Calculated properties

TaSi2C3 (space group #119)
functional: r2SCAN meta-GGA
lattice parameter a: 3.176 angstrom
c lattice constant: 13.87 angstrom
mass per unit volume: 6.482 g cm⁻³
average nearest-neighbour interatomic distance: 1.936 angstrom
shortest interatomic distance d_min: 1.906 angstrom

auricupride (AuCu3), Ru replacing Cu, 1 in 24
functional: r2SCAN meta-GGA
lattice parameter a: 3.743 angstrom
average nearest-neighbor distance at the 12-coordinate dopant site: 2.660 angstrom
volumetric strain based on volume per atom: 0.501 %

Ta3NbV2C6 (space group #99), Zr replacing vanadium (site 1 of 2), 1 in 8
functional: r2SCAN meta-GGA
lattice parameter a: 3.119 angstrom
c lattice constant: 13.17 angstrom
average nearest-neighbor distance at the 6-coordinate dopant site: 2.258 angstrom
volumetric strain based on volume per atom: 1.440 %

Ni6Zn2C (space group #123)
functional: r2SCAN meta-GGA
lattice parameter a: 3.709 angstrom
c lattice constant: 6.937 angstrom

BaAg2ZnF8 (space group P-1)
functional: r2SCAN meta-GGA
lattice parameter a: 4.598 angstrom
b-axis lattice constant: 5.236 angstrom
c lattice constant: 7.688 angstrom

Ba2HgSb2 (space group #36)
functional: r2SCAN meta-GGA
lattice parameter a: 4.922 angstrom
b-axis lattice constant: 18.39 angstrom
c lattice constant: 8.475 angstrom

CrPd3Au2 (space group P2/m), Ti substituting for Cr, 1 in 4
functional: DFT (PBEsol)
lattice parameter a: 3.970 angstrom
b-axis lattice constant: 3.849 angstrom
c lattice constant: 6.292 angstrom
average nearest-neighbor distance at the 12-coordinate dopant site: 2.750 angstrom
volumetric strain based on volume per atom: 0.236 %

zinc-blende CdS (space group F-43m)
functional: DFT (PBEsol)
lattice parameter a: 5.832 angstrom
experimental value: a = 5.83 Å (cF8)

ScTi2Al4 (space group #139), Zr replacing Ti, 1 in 8
functional: r2SCAN meta-GGA
lattice parameter a: 6.762 angstrom
c lattice constant: 5.431 angstrom
average nearest-neighbor distance at the 10-coordinate dopant site: 2.831 angstrom
volumetric strain based on volume per atom: 1.722 %

Rh2Al5 (space group #194), Pt replacing Rh (9-fold site), 1 in 8
functional: r2SCAN meta-GGA
lattice parameter a: 7.934 angstrom
c lattice constant: 7.817 angstrom
average nearest-neighbor distance at the 9-coordinate dopant site: 2.550 angstrom
volumetric strain based on volume per atom: 0.659 %

Al3BNAs3 (space group #1)
functional: r2SCAN meta-GGA
lattice parameter a: 3.636 angstrom
b-axis lattice constant: 6.282 angstrom
c lattice constant: 6.397 angstrom
mass per unit volume: 3.976 g cm⁻³
average nearest-neighbour interatomic distance: 2.032 angstrom
mean bond length at the As site for 3-fold coordination: 2.313 angstrom

CuIn4AlSe8 (space group P-42m), S substituting for Se (next to 1 Cu and 2 In), 1 in 16
functional: r2SCAN meta-GGA
lattice parameter a: 5.820 angstrom
c lattice constant: 11.28 angstrom
average nearest-neighbor distance at the 3-coordinate dopant site: 2.403 angstrom
volumetric strain based on volume per atom: -0.796 %

Ag2CdGeSeTe3 (space group #8)
functional: HSE06 hybrid DFT
lattice parameter a: 8.772 angstrom
b-axis lattice constant: 8.897 angstrom
c lattice constant: 7.656 angstrom
mass per unit volume: 5.798 g cm⁻³
average nearest-neighbour interatomic distance: 2.583 angstrom
conventional unit-cell parameter β: 124.2 degrees

β-RbCO2
functional: HSE06 hybrid DFT
lattice parameter a: 6.338 angstrom
b-axis lattice constant: 11.38 angstrom
c lattice constant: 3.670 angstrom
experimental value: a = 11.288, b = 6.295, c = 3.622 Å (diffraction, on the paper's own axes)

Sc4Rh2PdZn (space group R-3m), Ta substituting for Sc (next to 1 Pd, 4 Rh and 3 Zn), 1 in 16
functional: r2SCAN meta-GGA
lattice parameter a: 4.603 angstrom
c lattice constant: 22.63 angstrom
average nearest-neighbor distance at the 8-coordinate dopant site: 2.709 angstrom
volumetric strain based on volume per atom: -0.135 %

Ba2MgGa7 (space group #115), La replacing Ba, 10% La
functional: r2SCAN meta-GGA
lattice parameter a: 4.525 angstrom
c lattice constant: 11.11 angstrom
average nearest-neighbor distance at the 16-coordinate dopant site: 3.479 angstrom
volumetric strain based on volume per atom: -0.944 %

Zr4O (space group R-3)
functional: r2SCAN meta-GGA
lattice parameter a: 5.653 angstrom
c lattice constant: 31.12 angstrom

Ruddlesden–Popper Sr3Ti2O7 (space group I4/mmm), Si substituting for Ti, 1 in 8
functional: r2SCAN meta-GGA
lattice parameter a: 3.875 angstrom
c lattice constant: 20.26 angstrom
average nearest-neighbor distance at the 6-coordinate dopant site: 1.840 angstrom
volumetric strain based on volume per atom: -1.798 %

Pt3Ag (space group #187), Cu replacing Ag, 1 in 9
functional: r2SCAN meta-GGA
lattice parameter a: 2.754 angstrom
c lattice constant: 9.478 angstrom
average nearest-neighbor distance at the 12-coordinate dopant site: 2.774 angstrom
volumetric strain based on volume per atom: -0.792 %

gallium monosulfide (space group #166), Al replacing Ga, 7.14% Al
functional: HSE06+D3
lattice parameter a: 3.589 angstrom
c lattice constant: 23.73 angstrom
average nearest-neighbor distance at the 4-coordinate dopant site: 2.338 angstrom
volumetric strain based on volume per atom: -0.136 %

SrAu2Ga (space group P63/mmc), Ag substituting for Au, 1 in 16
functional: r2SCAN meta-GGA
lattice parameter a: 4.527 angstrom
c lattice constant: 10.64 angstrom
average nearest-neighbor distance at the 10-coordinate dopant site: 3.013 angstrom
volumetric strain based on volume per atom: 0.147 %

4H-stannic sulfide (space group #186), Lu replacing Sn, 1 in 8
functional: r2SCAN+D3(BJ)
lattice parameter a: 3.700 angstrom
c lattice constant: 11.52 angstrom
average nearest-neighbor distance at the 6-coordinate dopant site: 2.640 angstrom
volumetric strain based on volume per atom: -1.222 %

In2PAs (space group #187)
functional: r2SCAN meta-GGA
lattice parameter a: 3.915 angstrom
c lattice constant: 6.683 angstrom
mass per unit volume: 6.280 g cm⁻³
average nearest-neighbour interatomic distance: 2.795 angstrom
shortest interatomic distance d_min: 2.779 angstrom

MnCoPt2Ni2 (space group #10)
functional: r2SCAN meta-GGA
lattice parameter a: 4.438 angstrom
b-axis lattice constant: 2.713 angstrom
c lattice constant: 6.450 angstrom
mass per unit volume: 13.31 g cm⁻³
average nearest-neighbour interatomic distance: 2.578 angstrom
conventional unit-cell parameter β: 93.35 degrees

Cd7S3SeTe3 (space group #8)
functional: r2SCAN meta-GGA
lattice parameter a: 7.594 angstrom
b-axis lattice constant: 4.384 angstrom
c lattice constant: 25.25 angstrom

MoSi2-type Ti2Pd (space group I4/mmm), Bi substituting for Ti, 10% Bi
functional: r2SCAN meta-GGA
lattice parameter a: 3.125 angstrom
c lattice constant: 10.14 angstrom
average nearest-neighbor distance at the 14-coordinate dopant site: 3.034 angstrom
volumetric strain based on volume per atom: 3.632 %

Hf2RhZn (space group #123)
functional: r2SCAN meta-GGA
lattice parameter a: 3.298 angstrom
c lattice constant: 6.422 angstrom
mass per unit volume: 12.48 g cm⁻³
average nearest-neighbour interatomic distance: 2.823 angstrom
shortest interatomic distance d_min: 2.814 angstrom

VMo2CrO6 (space group #146)
functional: DFT (PBEsol)
lattice parameter a: 4.614 angstrom
c lattice constant: 15.67 angstrom

LaMnAl3 (space group #166), Mg replacing Mn, 1 in 7
functional: r2SCAN meta-GGA
lattice parameter a: 6.619 angstrom
c lattice constant: 8.026 angstrom
average nearest-neighbor distance at the 6-coordinate dopant site: 2.613 angstrom
volumetric strain based on volume per atom: 3.687 %

Ti5RhPd4 (space group #123)
functional: r2SCAN meta-GGA
lattice parameter a: 2.845 angstrom
c lattice constant: 18.80 angstrom

ScZr2PdCu2Al3 (space group #38), In replacing Pd, 1 in 4
functional: r2SCAN meta-GGA
lattice parameter a: 4.070 angstrom
b-axis lattice constant: 11.43 angstrom
c lattice constant: 6.647 angstrom
average nearest-neighbor distance at the 9-coordinate dopant site: 2.794 angstrom
volumetric strain based on volume per atom: 1.549 %

WAlO4 (space group #12), Co replacing Al, 25% Co
functional: r2SCAN meta-GGA
lattice parameter a: 9.163 angstrom
b-axis lattice constant: 5.780 angstrom
c lattice constant: 4.572 angstrom
average nearest-neighbor distance at the 6-coordinate dopant site: 2.004 angstrom
volumetric strain based on volume per atom: 1.887 %